First-principles data

[HSE06] Pd2Ni2Zn3 in R-3m, (100) surface, 10.0 Å film (remark: doubtful: it includes the strain energy of another functional's geometry): surface formation energy = 1.73 J/m²
[PBEsol] Na2Li2PbSb2 in R-3m, (10-11) surface, 8.4 Å film: CBM depth below vacuum = 3.31 eV
[WC] PdSe2 in Pa-3: mean density of states in a window of roughly ±0.4 eV centred on EF = 0.593 states/eV per atom
[r²SCAN] Ge3Si7C2 in P3m1, No. 156, In at the Ge position (next to 1 Ge and 3 Si), 1 of 12 replaced: mean density of states in a window of roughly ±0.4 eV centred on EF = 0.108 states/eV per atom
[r²SCAN] Sr5Ca3Ni2S12 in R32: effective mass of electrons = 0.51 m_0
[HSE06] magnesium cadmium mercury selenide MgCdHg2Se4 in I-42m, No. 121, Ag at the Cd position, 1 of 4 replaced (remark: doubtful: it includes the strain energy of another functional's geometry): substitution energy E_sub = 2.19 eV
[MACE-MPA-0 (machine-learned potential)] La2PtPd2 in Immm: volume = 23.4 Å³/atom
[r²SCAN] Mg2Ir3Zn6, (100) film, about 9 Å thick (on the ordered crystal's own axes), with In for the outermost Mg: mean density of states in a window of roughly ±0.2 eV centred on EF = 0.457 states/eV per atom
[HSE06] Ag3Al intermetallic, (11-20) surface slab, thickness: approx. 9 Å: theoretical bandgap = 0.00 eV
[r²SCAN] TiSiC2 in Pmc2_1, No. 26, Hf at the Ti position, 1 of 8 replaced: substitution energy E_sub = 0.04 eV
[CHGNet 0.3.0 (machine-learned potential)] hcp Ni in P6_3/mmc, No. 194: volume = 10.7 Å³/atom; vs measured: Ni (Fm-3m): volume = 10.94 Å³/atom (diffraction)
[optB88-vdW] iridium silicide Ir2Si in Pnma, No. 62: mean density of states in a window of roughly ±0.4 eV centred on EF = 0.492 states/eV per atom
[HSE06] nickel boride Ni2B in Pnma, No. 62, (010) surface, slab thickness = 9.6 Å: theoretical bandgap = 0.00 eV; vs measured: bulk Ni2B (I4/mcm): band gap = 0 eV (metallic, no gap)
[MS1] NiTiGeSi in Pmn2_1, No. 31, (100) surface, slab thickness = 7.7 Å (remark: doubtful: it includes the strain energy of another functional's geometry): surface formation energy = 1.31 J/m²
[PET-OMat-S (machine-learned potential)] tin silicide Sn7Si5 in Cm, No. 8: longitudinal wave velocity of the polycrystalline aggregate = 4.171 km s⁻¹, polycrystalline shear wave velocity = 2.361 km s⁻¹, elastic-constant Debye temperature TD = 246.4 K
[rev-vdW-DF2] palladium germanide Pd4Ge in Cmmm, No. 65: theoretical bandgap = 0.00 eV
[r²SCAN] hafnium vanadium oxide HfVO4 in P2/c, No. 13, (010) surface, slab thickness = 5.1 Å: largest local magnetic moment (spin contribution) = 0.789 μ_B
[r²SCAN] Co2Pt4CuAl intermetallic in Cm, No. 8: mean density of states in a window of roughly ±0.2 eV centred on EF = 0.657 states/eV per atom, near-EF spin polarization = -32.90 %, largest local magnetic moment (spin contribution) = 2.079 μ_B
[HSE06] NaBa2RuO6, (110) film, about 12 Å thick, with S for the outermost O: largest local magnetic moment (spin contribution) = 1.330 μ_B
[r²SCAN] scandium cobalt phosphide ScCoP in P31m, No. 157: mean density of states in a window of roughly ±0.4 eV centred on EF = 0.370 states/eV per atom, near-EF spin polarization = -49.58 %, largest local magnetic moment (spin contribution) = 1.210 μ_B
[HSE06] lanthanum nickel antimonide La4Ni3Sb8 in Fmm2, No. 42, Ga at the Sb position (site 3 of 3), 1 of 16 replaced: substitution energy E_sub = 0.83 eV
[AM05] MnTiHfBa3O9 in P3m1, No. 156: largest local magnetic moment (spin contribution) = 2.574 μ_B
[r²SCAN+D3(BJ)] 1T-NbS2, Se at the S position, 12.5% Se doping: mean density of states in a window of roughly ±0.4 eV centred on EF = 0.518 states/eV per atom
[HSE06] cadmium zinc telluride Cd3Zn2Te5 in I-4m2, No. 119, neutral Cd monovacancy (site 1 of 2), supercell size: 30 atoms, reference: pure elements (remark: doubtful: it includes the strain energy of another functional's geometry): E_form = 3.50 eV